First-principles data

formula  symmetry  case  method  remark  result  measured
Nowotny–Juza LiZnAs  -  -  r²SCAN+D4  -  calculated widest gap near the Fermi level 1.281 eV; calculated gap between filled and empty levels 1.281 eV  band gap = 1.51 eV (300 K, optical absorption edge)
Ag3Cu2  R-3m  (10-11) slab, t_film = 12.0 Å  HSE06  -  calculated band gap 0.00 eV  -
BaAg2HfSe4  I222  (001) slab, t_film = 8.5 Å  HSE06  -  electron affinity 3.42 eV  -
Ir3PtNi4Si8  Pm  -  r²SCAN  -  density of states within about 0.4 eV of the Fermi level 0.230 states/eV per atom  -
PtTe5  P2/m  (100) slab, t_film = 5.1 Å  vdW-DF3-opt2  -  work function 5.14 eV  -
PbRu2TiO6  R3  -  r²SCAN  -  density of states within about 0.4 eV of the Fermi level 0.408 states/eV per atom; spin polarisation near the Fermi level -78.35 %; largest spin moment on one atom 0.802 μB  -
LaTi2Zn9  R-3m  Zr_Ti, x_Zr = 25%  r²SCAN  -  density of states within about 0.4 eV of the Fermi level 0.400 states/eV per atom; spin polarisation near the Fermi level -11.43 %; net spin moment of the cell 5.942 μB; largest spin moment on one atom 1.456 μB  -
CaAl2O4  P21/m  C substituting for O (site 3 of 4), 12.5% C  HSE06  -  lattice constant a 5.760 Å; lattice constant b 3.759 Å; lattice constant c 7.127 Å; mean distance from the doped site to its 2 nearest neighbours 2.010 Å; change in volume per atom 4.584 %  -
Hf4S2Se5Te  P3m1  V_S× (site 1 of 2), 48-atom supercell  HSEsol  -  density of states within about 0.4 eV of the Fermi level 0.169 states/eV per atom  -
HfTiTa2Ge2  I4mm  (100) slab, t_film = 3.8 Å  HSE06  -  work function 3.88 eV  -
HfVPd3Te10  P1  v_Te× (site 5 of 10), 30-atom supercell  PBEsol  -  density of states within about 0.4 eV of the Fermi level 0.520 states/eV per atom; spin polarisation near the Fermi level 10.59 %; net spin moment of the cell 1.21 μB; largest spin moment on one atom 0.863 μB  -
hexagonal Nb5Si3  -  Co_Si, substituted fraction x = 1/12  r²SCAN  -  density of states within about 0.4 eV of the Fermi level 0.658 states/eV per atom  -
KTlAu2Te2  P-3m1  K_i×, 24-atom supercell, referenced to the pure elements  HSE06  doubtful: it includes the strain energy of another functional's geometry  formation energy 0.55 eV  -
BaPtTe  P63/mmc  (11-20) surface, 9.2 Å film  HSE06  -  calculated smallest direct gap 0.300 eV  -
Pb2Sn2SSe3  P4mm  (110) slab, t_film = 14.9 Å  sX-LDA  -  ionization potential 4.28 eV  -
NaBTiO4  I-4  In_B, substituted fraction x = 1/5  RS-DDH  -  calculated widest gap near the Fermi level 6.881 eV; calculated gap between filled and empty levels 6.881 eV  -